Crystal, Space group, System, Method, Volume [Å³ per atom], observed
Ga5P2As2Sb, I-4m2, (001) plane strained biaxially by +1.2%, PET-OMAD-S (machine-learned potential), 22.9, -
gamma-copper iodide, F-43m, -, PBEsol+D3, 25.5, volume 27.74 Å³/atom (diffraction)
IrPdNi2Si4, Pm, -, BLYP, 14.4, -
Ga6Al2NP7, Pm, (100) plane strained biaxially by +1.6%, MACE-MPA-0+D3(BJ) (machine-learned potential), 19.3, -